Simulation summary

LuGaN$_2$ [P3m1] by r2SCAN → calculated band gap 2.01 eV
matlockite (PbClF) [P4/nmm] by r²SCANh → calculated band gap 4.53 eV; vs experimental value: optical gap 4.59 eV (single crystal, transmission edge)
CeNi3RhB [P6/mmm] by r2SCAN → calculated band gap 0.00 eV
TaNi$_2$ [Fddd] by PBE → calculated band gap 0.00 eV